Computed values

[HSE] LaAuO in R-3m, (11-20) surface, 8.1 Å film: VBM depth below vacuum = 3.9 eV
[r²SCAN] WPt2 in Immm, (010) surface, 9.9 Å film: average nearest-neighbor distance ⟨d_NN⟩ = 2.703 Å, slab thickness between the outermost nuclei = 7.880 Å, shortest interatomic contact = 2.668 Å
[GGA-PBEsol] TaNb₃Ni₄ in I4mm, No. 107: formation energy per atom = -0.2 eV per atom
[LDA] CsRbO (112̄0) surface in R3m, No. 160, 6.2 Å film: VBM depth below vacuum = 2.7 eV
[PBEsol+D3] chalcopyrite ZnGeAs₂ in I4̄2d, No. 122: average volume per atom = 22 Å³ per atom [expt.: volume = 22.40 Å³/atom (diffraction)]
[HSE06+D3(BJ)] PdZrWSe₆ in Cm, No. 8 (remark: doubtful: it includes the strain energy of another functional's geometry): formation energy per atom = -0.7 eV per atom
[r²SCAN+SOC] Ti₂WCu₄Al (100) surface in P2₁/m, No. 11, 11.6 Å film: work function φ = 3.3 eV
[r²SCAN] SrCa₃Ge₂S₈ in C2, No. 5: average volume per atom = 26 Å³ per atom
[r²SCAN] Ta5VMo4 in P4/mmm, (101) surface, 9.4 Å film: surface energy per unit area = 3.3 J/m²
[optPBE-vdW] Sc3AlO6 in C2/m, Ti substituting for Sc (5-fold site), 1 in 12 (remark: doubtful: it includes the strain energy of another functional's geometry): ΔE_sub = 2.1 eV
[GGA-PBEsol] HfTi₃Ir₂Al₁₆ in I4mm, No. 107: formation energy per atom = -0.5 eV per atom
[r²SCAN+D3(BJ)] BiSO in I4/mmm: calculated maximum gap around the Fermi energy = 0.633 eV, calculated gap between the highest occupied and lowest unoccupied levels = 0.633 eV
[r²SCAN] Co₈Ga in I4/mmm, No. 139: transverse sound velocity v_t of the polycrystalline aggregate = 3.147 km s⁻¹, Debye characteristic temperature from elastic data = 469.1 K
[TM] Mg₂CdZnSe₄ (100) surface in I4̄2m, No. 121, 14.8 Å film: VBM depth below vacuum = 6.1 eV
[HSE] Pt₆TeSe₅ in R32, No. 155 (remark: doubtful: it includes the strain energy of another functional's geometry): mixing energy relative to PtTe and PtSe in the P63/mmc structure = -6.063 meV per atom
[GGA-PBEsol] CrAl (100) surface in P4/nmm, No. 129, 11.9 Å film: density of states within about 0.2 eV of the Fermi energy = 0.689 states/eV per atom
[HISS] NiAgIn2 in Imm2: calculated E_gap = 0.0 eV
[GW (G₀W₀@r²SCAN)] Sr₂CN₂F₂ (112̄0) surface in P3̄m1, No. 164, 6.0 Å film (remark: doubtful): calculated E_gap = 5.2 eV
[r²SCAN] Nb7Ru6B8 in P6/m, Al substituting for B (6-fold site), 1 in 16: ΔE_sub = 1.1 eV
[HISS] ScTa₂Ru (010) surface in Immm, No. 71, 4.5 Å film: work function φ = 4.2 eV
[r²SCAN] Rh2O3(II)-type Al₂O₃, hydrogen replacing oxygen (H_{O}) (site 1 of 2), 1 in 24: total spin magnetic moment of the cell = 1 μB, largest atomic spin magnetic moment = 0.068 μB
[GGA-PBEsol] TaIrGe (110) surface in F4̄3m, No. 216, 12.6 Å film: surface energy per unit area = 2.6 J/m²
[HSE] YCuBC in P4/nmm, (100) surface, 7.1 Å film: calculated E_gap = 0.0 eV
[vdW-DF2] TiMo₃S₇Se in Pm, No. 6, chlorine replacing sulfur (Cl_{S}) (site 6 of 7), 1 in 28 (remark: doubtful: it includes the strain energy of another functional's geometry): ΔE_sub = -0.9 eV